Calculated properties

Mo$_3$Nb (Cmmm), ε_[010] = +2%, uniaxial | PBEsol | DOS near E$_F$ (about ±0.2 eV): 0.511 states/eV per atom | Fermi velocity averaged over the Fermi surface: 7.178 10⁵ m/s | energy relative to the unstrained structure: 4.986 meV per atom | uniaxial stress (tension positive): 5.142 GPa
KRbGe2O3 (R-3m), on the lattice of KRbSn2O3 | LDA | calculated VBM–CBM gap: 1.0 eV
Ruddlesden–Popper Sr3Ti2O7 (I4/mmm), -0.8% uniaxial strain along [110] | PBE | atomic volume: 13 Å³/atom; vs experimental value: unstrained Sr3Ti2O7 (I4/mmm): volume = 12.92 Å³/atom (diffraction)
Ga$_6$In$_2$Se$_5$S$_3$ (P3m1) | PBE+D3(BJ) | calculated VBM–CBM gap: 0.8 eV
Ga3AlAs3Sb (Pm) | PBEsol | ΔH$_f$: -0.3 eV atom⁻¹
WZr$_2$SiO$_8$ (R3m) | r²SCAN | ΔH$_f$: -2.8 eV atom⁻¹
VAlC$_2$ (P3m1), ε_[0001] = +2%, uniaxial | PBEsol | calculated VBM–CBM gap: 0.0 eV
wurtzite MgTe (P63mc), -1.5% biaxial strain in the (0001) plane | PBE | lowest zone-centre optic mode frequency (negative when imaginary): 38.12 cm^-1
NbHfN$_2$ (P$\bar{6}$) | PET-OMat-S (machine-learned potential) | Voigt–Reuss–Hill shear modulus: 144.1 GPa | Young's modulus (Voigt–Reuss–Hill average): 363.5 GPa | elastic stiffness c11: 419.5 GPa | elastic stiffness c12: 176.7 GPa | elastic stiffness c13: 138.9 GPa | elastic stiffness c33: 541.7 GPa
Co$_2$MnGe (Fm$\bar{3}$m) | PBE | DOS near E$_F$ (about ±0.2 eV): 0.333 states/eV per atom | Fermi velocity averaged over the Fermi surface: 4.952 10⁵ m/s | DOS spin polarization near E$_F$: 96.36 % | largest atomic spin magnetic moment: 2.973 Bohr magnetons; vs experimental value: ordered moment = 3.61 μB (for Mn, spin moment, neutron scattering)
cubic barium titanium oxide (Pm$\bar{3}$m) | PBE+U | calculated smallest direct gap: 2.236 eV; vs experimental value: band gap = 3.41 eV (thermal gap from high-temperature equilibrium conductivity (above 600 C), conductivity minimum vs PO2)
Co$_4$CdMgO$_6$ (P3m1) | CHGNet 0.3.0 (machine-learned potential) (remark: without LO-TO splitting) | ω$_{max}$(Γ): 414 cm^-1
TiNiCl$_6$ (R3), +3% equibiaxial strain in (0001) | rev-vdW-DF2 | magnetization M: 0.2 μ_B/atom
Sn2BiTaO6 (Pmm2) | PBEsol | calculated VBM–CBM gap: 1.7 eV
BiIn$_2$Ag$_2$ (P3m1) | PET-OMat-S (machine-learned potential) | lowest zone-centre optic mode frequency (negative when imaginary): 19.41 cm^-1
In$_2$NP (R3m) | LDA | atomic volume: 20 Å³/atom